DFT results

According to DFT-PBE, Cs4PdPtC4 (P-3m1, trigonal) (2/2 superlattice) has a mean atomic volume of 30 Å3/atom. In experiments on WSi2 (I4/mmm), the C44 is 211.6 GPa, the Poisson's ratio is 0.14 and the Debye temperature is 715 K. According to SevenNet-0 (machine-learned potential), tetragonal WSi2 (I4/mmm, tetragonal) has a single-crystal elastic constant C44 of 58.93 GPa, a ν (Hill average) of 0.365, a polycrystalline longitudinal sound velocity of 5.596 km s⁻¹, a transverse sound velocity v_t of the polycrystalline aggregate of 2.583 km s⁻¹ and an elastic Debye temperature θ_D of 362.0 K.